[PBEsol+SOC] tetragonal ZnAl2Te4 (zinc aluminum telluride) (P-42m, No. 111): computed widest gap near the Fermi level = 1.273 eV, computed gap between filled and empty levels = 1.273 eV
[HSE06] orthorhombic Mg2SiO4 (Cmc2_1, No. 36), palladium on the silicon site, 25% Pd: computed widest gap near the Fermi level = 2.935 eV, computed gap between filled and empty levels = 2.935 eV [expt.: undoped Mg2SiO4 (forsterite, Pnma): band gap 8.7 eV (300 K, normal-incidence specular reflectance)]
[HISS] orthorhombic AgAlO2 (silver aluminum oxide) (Pna2_1, No. 33): computed widest gap near the Fermi level = 3.249 eV, computed gap between filled and empty levels = 3.249 eV [expt.: band gap 2.83 eV]
[SCAN+rVV10] triclinic Cs3SnPSe7 (P-1, No. 2), neutral selenium-site vacancy (site 4 of 7), 24-atom cell: computed widest gap near the Fermi level = 1.584 eV, computed gap between filled and empty levels = 1.584 eV [expt.: undoped Cs3SnPSe7 (triclinic, P-1): band gap 2.09 eV]